First-principles data

According to r2SCAN+rVV10, rhombohedral KPrO2 (0001) on a monoclinic vanadium pentoxide (001) substrate has a separation work of 0.910 J/m², a shortest film–substrate distance of 2.94 Å and an interface dipole barrier of -5.47 eV.

At the r2SCAN+rVV10 with HSE06 band edges level, a cubic zinc selenide (111)A/rhombohedral Sb2TeSe2 (0001) heterostructure shows a hole barrier from ZnSe into Sb2TeSe2 of -0.0698 eV and an electron barrier from Sb2TeSe2 into ZnSe of 1.77 eV.

At the r2SCAN+rVV10 level, fcc platinum (100) on a cubic magnesium selenide (100) substrate, coincidence cell 2 shows a shortest film–substrate distance of 2.50 Å and an interface dipole barrier of 2.30 eV.

At the r2SCAN+rVV10 level, BaSnS3 (Pnma, no. 62) shows a ΔH_f of -1.37 eV/atom.

At the r2SCAN+rVV10 level, monoclinic bismuth vanadate (010) on an orthorhombic Gd3NbO7 (010) substrate shows a separation work of 1.20 J/m², a shortest film–substrate distance of 2.04 Å and an interface dipole barrier of 0.231 eV.

According to r2SCAN+rVV10 with HSE06 band edges, a rhombohedral Bi2Te2Se (0001)/tetragonal barium molybdate (101) heterostructure has a hole barrier from Bi2Te2Se into BaMoO4 of 1.80 eV and an electron barrier from BaMoO4 into Bi2Te2Se of -3.43 eV.

According to r2SCAN+rVV10 with HSE06 band edges, I4/mcm Fe2B(001) on Fd-3m MgSc2S4(100) (remark: this method failed a lab check: a barrier's change between two metals on one substrate) has a Φ_Bn of 0.660 eV and a Φ_Bp of 1.95 eV.

At the r2SCAN+rVV10 with HSE06 band edges level, the rhombohedral nickel subsulfide (10-11)/hexagonal BaAgP (10-10) interface (remark: this method failed a lab check: a barrier's change between two metals on one substrate) shows a Φ_Bn of 0.977 eV and a Φ_Bp of -0.242 eV.

At the r2SCAN+rVV10 level, monolayer PtTeS stacked on monolayer hafnium disulfide shows an adhesion energy of 14.5 meV/Å², a separation between the two sheets of 3.26 Å and an interfacial dipole step ΔV of 0.0617 eV.

At the r2SCAN level, CaO (burnt lime) shows a bulk modulus B_0 of 117 GPa. As measured, it has a bulk modulus of 111.2 GPa (powder).

At the r2SCAN+rVV10 with HSE06 band edges level, Fm-3m Al(110) on I-42d AgInTe2(110) (remark: this method failed a lab check: a barrier's change between two metals on one substrate) shows a Φ_Bn of 0.0793 eV and a Φ_Bp of 0.717 eV. When Al on AgInTe2 is measured, the Schottky barrier for holes is 0.28 eV (ideality factor above 2.39, IPEYS).

According to r2SCAN+rVV10, cubic lead telluride (111) on a cubic indium phosphide (111)B substrate, coincidence cell 2 has a separation work of 0.836 J/m², a shortest film–substrate distance of 2.62 Å and an interface dipole barrier of -0.936 eV.

According to r2SCAN+rVV10 with HSE06 band edges, monolayer hafnium diselenide stacked on monolayer W0.75Mo0.25Te2 (remark: unreliable, as it has next to no gap) has an electron barrier from W0.75Mo0.25Te2 into HfSe2 of -1.05 eV.

At the r2SCAN+rVV10 level, ilmenite-type calcium stannate (10-14) on a cubic calcium sulfide (100) substrate, coincidence cell 2 shows a separation work of 0.827 J/m², a shortest film–substrate distance of 2.14 Å and an interface dipole barrier of 0.426 eV.

According to r2SCAN+rVV10, Fm-3m ErAs(100) on F-43m CdSe(100), fit 2 has a shortest film–substrate distance of 2.66 Å and an interface dipole barrier of -0.335 eV.

According to r2SCAN+rVV10, R-3 MgPSe3(0001) on Fm-3m Mg2Sn(111) has a separation work of 0.421 J/m², a shortest film–substrate distance of 2.63 Å and an interface dipole barrier of 0.954 eV.

According to r2SCAN+rVV10, fcc copper (111) on a trigonal SrGeTeO6 (0001) substrate has a shortest film–substrate distance of 2.90 Å and an interface dipole barrier of 0.956 eV.

At the r2SCAN+rVV10 with HSE06 band edges level, SnSe2 on GaS (remark: this method failed a lab check: barrier for holes) shows a hole barrier from GaS into SnSe2 of -0.313 eV.

According to r2SCAN+rVV10 with HSE06 band edges, a tetragonal barium peroxide (110)/tetragonal copper gallium sulfide (101) heterostructure has a hole barrier from BaO2 into CuGaS2 of -0.0150 eV and an electron barrier from CuGaS2 into BaO2 of 1.66 eV.

According to r2SCAN+rVV10, cubic boron arsenide (110) on a rhombohedral copper aluminum oxide (01-12) substrate has a separation work of 0.486 J/m², a shortest film–substrate distance of 1.47 Å and an interface dipole barrier of 0.731 eV.

According to r2SCAN+rVV10, hexagonal potassium phosphide (0001) on a cubic germanium (100) substrate has a separation work of 1.18 J/m², a shortest film–substrate distance of 2.39 Å and an interface dipole barrier of -2.91 eV.

According to r2SCAN+rVV10, kagome CoSn (0001) on a fcc gold (111) substrate, coincidence cell 2 has a separation work of 2.44 J/m², a shortest film–substrate distance of 2.67 Å and a Φ(CoSn) − Φ(Au) of -0.617 eV.

According to r2SCAN+rVV10, rutile iridium oxide (110) on a Chevrel-phase Mo3Te4 (10-11) substrate has a separation work of 1.16 J/m², a shortest film–substrate distance of 2.02 Å and a Φ(IrO2) − Φ(Mo3Te4) of 0.977 eV.

According to r2SCAN+rVV10 with HSE06 band edges, a tetragonal AlInAs2 (100) [zincblende (110)]/tetragonal strontium peroxide (001) heterostructure has a hole barrier from AlInAs2 into SrO2 of 0.675 eV and an electron barrier from SrO2 into AlInAs2 of -2.63 eV.

According to r2SCAN+rVV10 with HSE06 band edges, Fm-3m GeTe(100) on Fm-3m NiO(100) has a hole barrier from GeTe into NiO of 1.49 eV and an electron barrier from NiO into GeTe of -2.86 eV.

According to r2SCAN+rVV10 with HSE06 band edges, a monoclinic gallium oxide (100)/cubic indium arsenide (100) heterostructure has a hole barrier from Ga2O3 into InAs of -3.15 eV and an electron barrier from InAs into Ga2O3 of 0.723 eV.

At the r2SCAN level, a barium/silica stack (remark: a learned potential made the glass) shows a Φ_m,eff of 2.81 eV and a Φ_m of the separated electrode of 2.28 eV.

At the r2SCAN+rVV10 with HSE06 band edges level, Imm2 Cu2SnTe3(101) on P63/mmc BN(0001) (remark: this method failed a lab check: a barrier's change between two metals on one substrate) shows a Φ_Bn of 3.13 eV and a Φ_Bp of 2.39 eV.

According to r2SCAN+rVV10, fcc gold (100) on a P-AuBr (001) substrate has a shortest film–substrate distance of 3.12 Å and an interface dipole barrier of 0.598 eV.

At the r2SCAN+rVV10 level, Pm-3m LaMg(110) on Fm-3m Cu(111), fit 3 shows a separation work of 2.58 J/m², a shortest film–substrate distance of 2.53 Å and a Φ(LaMg) − Φ(Cu) of -1.58 eV.

At the r2SCAN+rVV10 level, the silver (111)/tungsten carbide-type tantalum nitride (10−10) interface shows an ideal work of separation (W_sep) of 1.34 J/m², an interfacial work of adhesion (bounded above by 2γ of the metal) of 1.34 J/m², a contact angle (CA) of 85.2 degrees and a separation between the metal and substrate slabs of 2.29 Å.

According to r2SCAN, BaPuO3 (Pm-3m) has a first-stage gravimetric Mg uptake capacity of 1.4 %.